Formula & Symmetry & Case & Method & Calculated Eg [eV] & expt. \\
\hline
ZrWSe8 & P422 & - & WC & 0.00 & - \\
ScAlO3 & Cm, no. 8 & at the lattice parameters of ScGaO3 & GGA-PBE & 3.04 & - \\
WMoS4 & P-6m2, no. 187 & biaxially strained by +1.5% in the (0001) plane, cell otherwise fixed & PBE0@PBE & 1.94 & unstrained WMoS4 (alloy, P63/mmc): band gap 1.4 eV (photoluminescence at ambient conditions) \\
Co2Au3In3 & P3m1, no. 156 & +3% strain along [0001], no Poisson relaxation & r²SCAN+rVV10 & 0.00 & - \\
HfGeO4 & P-4m2, no. 115 & - & HSEsol & 2.36 & - \\
HfTi5C2N2 & C2, no. 5 & - & revTPSS & 0.00 & - \\
Cs2SiF6 & Fm-3m, no. 225 & +1% [111] uniaxial strain & PBE+D4 & 7.23 & - \\
YBiGa2O6 & R3, no. 146 & - & GGA-PBE & 2.79 & - \\